- ReGe5N6O3 (space group P1), middle pair: DFT-PBEsol total spin moment per cell 2 μB, largest local spin magnetic moment μ_spin 0.407 μB, pair interaction energy E_int (negative values indicate attraction) -0.275 eV
- BiGaTe2 (space group #166), P atom occupying a Te lattice site (PTe), 1 of 14 replaced: DFT (LDA) (remark: doubtful: it includes the strain energy of another functional's geometry) ΔE_sub 0.30 eV
- PbBrI(100) surface (space group #62), 8.7 Å thin film: GW (G0W0@r2SCAN) calculated energy band gap 4.24 eV
- Sn2Hg2Ag3CuTe8 (space group #5): DFT-PBEsol density ρ 6.662 g cm⁻³, average nearest-neighbor distance 2.687 Å, a-axis length 9.004 Å, cell length b 12.54 Å, lattice parameter c 9.038 Å, interaxial angle β in the conventional cell 90.00 deg
- As2S2Se, Pb atom occupying an As lattice site (PbAs) (site 2 of 2) in a sheet, 1 of 8 replaced: WC calculated maximum gap around the Fermi energy 2.043 eV, calculated occupied-unoccupied gap 0.000 eV
- LuSF (space group #166): PET-OMat-S (machine-learned potential) mean atomic volume 18.4 Å^3/atom; vs experiment: volume 18.72 Å³/atom (diffraction)
- SnNb4C2P (space group #187): DFT-HSE06 mean density of states in a window of roughly ±0.2 eV centred on E_F 0.359 states/eV per atom
- Sc5Bi4Te (space group I4/m), neutral Bi vacancy, 30-atom cell: N12 mean density of states in a window of roughly ±0.4 eV centred on E_F 0.497 states/eV per atom
- CaMnFeC2 (space group Fdd2): DFT-PBEsol calculated energy band gap 0.00 eV
- Ni5FeP (space group #123), neutral vacancy on the Ni sublattice (VNi) (11-fold site), 28-atom simulation cell: DFT-r2SCAN mean density of states in a window of roughly ±0.4 eV centred on E_F 0.504 states/eV per atom, spin polarisation in the vicinity of the Fermi level -27.73 %, total spin moment per cell 20.29 μB, largest local spin magnetic moment μ_spin 3.411 μB
- Al2Ru3Ti(010) surface (space group #65), 19.0 Å thin film: r2SCAN+rVV10 surface formation energy 2.64 J m⁻²
- AuRh4La2As3 (space group #115), neutral vacancy on the Rh sublattice (VRh) (site 3 of 3), 30 atoms per supercell, pure elements as reference: DFT-HSE06 (remark: doubtful: it includes the strain energy of another functional's geometry) formation energy E_f -0.18 eV
- Sc5AuAl4 (space group P4/mmm), (101) surface, 9.9 Å film: DFT-HSE06 mean density of states in a window of roughly ±0.2 eV centred on E_F 0.527 states/eV per atom
- Al6Ni2AuPt3Zr4Hf2 (space group #8): HSEsol calculated energy band gap 0.00 eV
- AlIn4P5(100) surface (space group #119), 8.2 Å thin film: DFT-r2SCAN surface formation energy 0.76 J m⁻²
- PdCo2(10-10) surface (space group #189), 11.7 Å thin film: CHGNet 0.3.0 (machine-learned potential) surface formation energy 1.23 J m⁻²